[PET-OMat-S (machine-learned potential)] Ta2VN3 (P-6m2): single-crystal elastic constant C44 = 178.2 GPa, VRH Poisson's ratio = 0.229, longitudinal sound speed in the polycrystalline material = 7.053 km/s, polycrystalline transverse sound velocity = 4.182 km/s, Debye characteristic temperature from elastic data = 635.1 K
[rev-vdW-DF2] BN (boron nitride) (Fmm2), -0.5% biaxial strain in the (010) plane: cell volume per atom = 8.9 A^3/atom; vs experiment: unstrained BN (F-43m): volume = 5.91 Å³/atom (diffraction)